First-principles data

DFT (r2SCAN) gives cubic Sc₆TaSbO₂ [Fm3̄m] a density of 5.774 g/cm³, a mean distance to the nearest neighbour of 2.398 Å, a lattice constant a of 8.859 Å and a mean distance from the Sb site to its 12 nearest neighbours of 3.132 Å.
DFT (r2SCAN) predicts that monoclinic MgZn₄Te₂Se₃ [Cm] has a density of 5.017 g/cm³, a mean distance to the nearest neighbour of 2.510 Å, a lattice constant a of 21.65 Å, a lattice constant b of 4.183 Å, a lattice constant c of 5.905 Å and a β of the conventional cell of 105.6 °.
DFT (r2SCAN) gives Ti2W [I4/mmm] a density of 9.339 g/cm³, a mean distance to the nearest neighbour of 2.707 Å, a lattice constant a of 3.223 Å, a lattice constant c of 9.570 Å and a mean distance from the Ti site to its 14 nearest neighbours of 2.982 Å.
hybrid DFT (HSE06) gives Ba2GeO4 [Pnma] a density of 5.724 g/cm³, a mean distance to the nearest neighbour of 1.996 Å, a lattice constant a of 7.577 Å, a lattice constant b of 5.952 Å, a lattice constant c of 10.58 Å and a mean distance from Ge to its 4 nearest neighbours of 1.757 Å. In the lab, it shows a density of 5.71 g/cm³ (orthorhombic).
DFT (r2SCAN) gives cubic PdTl₂F₆ [Fm3̄m] (uniaxially strained by -1.5% along [110]) a density of 6.725 g/cm³, a mean distance to the nearest neighbour of 2.156 Å, a shortest distance from F to its first shell of neighbours of 1.918 Å, a longest distance from F to its first shell of neighbours of 1.919 Å and a mean transverse strain of 0.547 %.
rVV10 predicts that MoNb2S6 [R-3] has a density of 4.528 g/cm³, a mean distance to the nearest neighbour of 2.478 Å, a lattice constant a of 5.819 Å, a lattice constant c of 17.79 Å and a mean distance from the Nb site to its 6 nearest neighbours of 2.493 Å.
r²SCAN+rVV10 predicts that monoclinic ordered GeSe₀.₇₅S₀.₂₅ [Pm] has a density of 5.045 g/cm³, a mean distance to the nearest neighbour of 2.505 Å, a lattice constant a of 4.521 Å, a lattice constant b of 3.754 Å, a lattice constant c of 10.85 Å and a β of the conventional cell of 90.33 °.
DFT (r2SCAN) gives rhombohedral In₂Ga₅N₆Sb [R3m] a density of 6.243 g/cm³, a mean distance to the nearest neighbour of 2.028 Å, a lattice constant a of 3.274 Å, a lattice constant c of 67.42 Å and a mean distance from the N site to its 4 nearest neighbours of 2.013 Å.
DFT (r2SCAN) predicts that tetragonal PbTiO3 [P4mm] (-3.6% uniaxial strain along [100]) has a density of 7.551 g/cm³, a mean distance to the nearest neighbour of 1.982 Å, a shortest distance from Pb to its first shell of neighbours of 2.474 Å, a longest distance from Pb to its first shell of neighbours of 2.795 Å and a mean transverse strain of 3.043 %. When unstrained PbTiO3 (P4mm) is measured, the density is 7.9 g/cm³ (single crystal).
DFT (r2SCAN) predicts that orthorhombic La₃Y₃Zn₃AlTl₂ [Imm2] has a density of 6.845 g/cm³, a mean distance to the nearest neighbour of 3.208 Å, a lattice constant a of 5.314 Å, a lattice constant b of 15.96 Å, a lattice constant c of 7.524 Å and a mean distance from the Tl site to its 8 nearest neighbours of 3.282 Å.
DFT (r2SCAN) gives orthorhombic HfAgPtPd [Pmmm] a density of 14.53 g/cm³, a mean distance to the nearest neighbour of 2.772 Å, a lattice constant a of 3.689 Å, a lattice constant b of 4.138 Å, a lattice constant c of 4.401 Å and a mean distance from the Ag site to its 12 nearest neighbours of 2.888 Å.
DFT (r2SCAN) gives tetragonal HfPdGe₂ [P4/mmm] a density of 10.72 g/cm³, a mean distance to the nearest neighbour of 2.820 Å, a lattice constant a of 4.217 Å, a lattice constant c of 3.745 Å and a mean distance from the Ge site to its 12 nearest neighbours of 2.874 Å.
DFT (PBEsol) gives tetragonal Nb₄Ru₃Al [P4/mmm] a density of 9.212 g/cm³, a mean distance to the nearest neighbour of 2.726 Å, a lattice constant a of 2.982 Å, a lattice constant c of 14.23 Å and a mean distance from the Nb site to its 12 nearest neighbours of 2.834 Å.
DFT (r2SCAN) predicts that cubic CaCdAgIn [F4̄3m] has a density of 6.913 g/cm³, a mean distance to the nearest neighbour of 3.082 Å, a lattice constant a of 7.117 Å and a mean distance from the Cd site to its 8 nearest neighbours of 3.082 Å.
hybrid DFT (HSE06) gives rhombohedral SrClBr [R3̄m] a density of 3.575 g/cm³, a mean distance to the nearest neighbour of 3.031 Å, a lattice constant a of 5.073 Å, a lattice constant c of 25.38 Å and a mean distance from the Sr site to its 8 nearest neighbours of 3.129 Å.
DFT (r2SCAN) gives rhombohedral Ti₇NbC₄ [R3m] a density of 4.895 g/cm³, a mean distance to the nearest neighbour of 2.104 Å, a lattice constant a of 6.122 Å, a lattice constant c of 14.93 Å and a mean distance from the Nb site to its 3 nearest neighbours of 2.158 Å.
DFT (r2SCAN) predicts that orthorhombic Mo₂RuNi [Cmmm] has a density of 10.57 g/cm³, a mean distance to the nearest neighbour of 2.676 Å, a lattice constant a of 5.351 Å, a lattice constant b of 7.577 Å, a lattice constant c of 2.724 Å and a mean distance from the Ru site to its 12 nearest neighbours of 2.693 Å.
DFT (r2SCAN) gives orthorhombic In₄P₂NSb [Pmm2] a density of 5.531 g/cm³, a mean distance to the nearest neighbour of 2.406 Å, a lattice constant a of 4.100 Å, a lattice constant b of 8.374 Å, a lattice constant c of 5.744 Å and a mean distance from N to its 4 nearest neighbours of 2.252 Å.
DFT (r2SCAN) predicts that trigonal ordered In₀.₂₅Ga₀.₇₅P [P3m1] has a density of 4.307 g/cm³, a mean distance to the nearest neighbour of 2.384 Å, a lattice constant a of 3.920 Å, a lattice constant c of 12.98 Å and a mean distance from the P site to its 4 nearest neighbours of 2.413 Å.
DFT (r2SCAN) gives tetragonal ScAlPAs [P4̄m2] a density of 3.027 g/cm³, a mean distance to the nearest neighbour of 2.470 Å, a lattice constant a of 4.042 Å, a lattice constant c of 11.94 Å and a mean distance from the Sc site to its 4 nearest neighbours of 2.589 Å.
DFT (r2SCAN) gives NbCoAg [P63/mmc] a density of 9.425 g/cm³, a mean distance to the nearest neighbour of 2.603 Å, a lattice constant a of 4.426 Å, a lattice constant c of 5.394 Å and a mean distance from the Co site to its 11 nearest neighbours of 2.763 Å.
DFT (r2SCAN) predicts that tetragonal SrRu₂As₂ [I4/mmm] has a density of 7.352 g/cm³, a mean distance to the nearest neighbour of 2.606 Å, a lattice constant a of 4.168 Å, a lattice constant c of 11.43 Å and a mean distance from the Ru site to its 4 nearest neighbours of 2.414 Å. Experiment gives it a = 4.171, c = 11.184 Å (ThCr2Si2-type tetragonal, powder XRD).
DFT (r2SCAN) predicts that BaSrGa2Sn2 [P4mm] has a density of 5.382 g/cm³, a mean distance to the nearest neighbour of 3.124 Å, a lattice constant a of 4.940 Å, a lattice constant c of 7.607 Å and a mean distance from the Sn site to its 4 nearest neighbours of 2.961 Å.
r²SCAN+rVV10 predicts that AsSb3Se3Te3 [Pm] has a density of 5.995 g/cm³, a mean distance to the nearest neighbour of 2.763 Å, a lattice constant a of 7.132 Å, a lattice constant b of 4.095 Å, a lattice constant c of 10.27 Å and a β of the conventional cell of 101.8 °.